formula, space group, theory, volume [Å³/atom], lab value
Mg2IrH3, P4/mmm, r2SCAN, 11.2, -
Ga3CuAs2Se2, "P-4m2, No. 115", HSE06, 22.6, -
ZnIn2Se4 (zinc indium selenide), "P2_1/m, No. 11", HSE06+D3, 25.5, ZnIn2Se4 (I-4): volume 26.60 Å³/atom (diffraction)
AgYSe2, "R-3m, No. 166", HSE06, 24.2, -
Na2BeI4, Pnma, r2SCAN, 36.0, -
Bi2Rb2Cl5F3, "Amm2, No. 38", r2SCAN+rVV10, 23.8, -
Ga2BeMo, "I4/mmm, No. 139", r2SCAN, 13.2, -
CdTh3N, "Pm-3m, No. 221", PBEsol, 24.1, -
NiPtInSb, P3m1, r2SCAN, 18.7, -
CsGeIBr2, "P2_12_12_1, No. 19", r2SCAN+rVV10, 36.1, -
NbTi2S6, "P-3m1, No. 164", r2SCAN, 20.2, -
Cu3Na3As2, "R-3m, No. 166", r2SCAN, 19.3, -
TaNb4Te4, P-1, r2SCAN, 23.0, -
Pt3Li2, "R-3m, No. 166", r2SCAN, 14.1, -
NbAgCl6, "R3, No. 146", r2SCAN+rVV10, 25.1, -
In2AuNa, "Cmcm, No. 63", r2SCAN+rVV10, 22.7, -
Li4ScH3O2, R-3m, r2SCAN+rVV10, 9.4, -
MgHo2, "Cmcm, No. 63", r2SCAN, 28.3, -
olivine lithium magnesium phosphate, -, r2SCAN, 10.0, volume 10.05 Å³/atom (diffraction)
La8O8Te3Se, "P4/mmm, No. 123", r2SCAN, 22.0, -
Fe3GeTe2 (FGT), "P6_3/mmc, No. 194", PBE, 20.3, -
Sc2H3, "Pm-3m, No. 221", r2SCAN, 10.7, -
Hf2Se (dihafnium selenide), "P6_3/mmc, No. 194", r2SCAN+D4, 20.8, -
zinc aluminate spinel, "Fd-3m, No. 227", r2SCAN, 9.4, volume 9.46 Å³/atom (diffraction)
VCu2LiO4, "I-4, No. 82", r2SCAN, 11.0, -
ordered LiHg0.5Zn0.5Sb, "P-4m2, No. 115", HSE06, 22.3, -
LaMg2P2, P-3m1, r2SCAN+rVV10, 22.1, -
AlAsO3 (aluminum arsenite), "R-3, No. 148", r2SCAN+rVV10, 12.3, -
CeNiC2, Amm2, r2SCAN, 13.2, -
SrB2S4, "Cc, No. 9", LDA, 20.1, SrB2S4 (R-3): volume 21.93 Å³/atom (diffraction)
V2O5 (vanadium(V) oxide), "Pmna, No. 53", r2SCAN+rVV10, 12.2, V2O5 (Pmmn): volume 12.65 Å³/atom (diffraction)
PtCa3O4, "Immm, No. 71", r2SCAN+rVV10, 13.2, -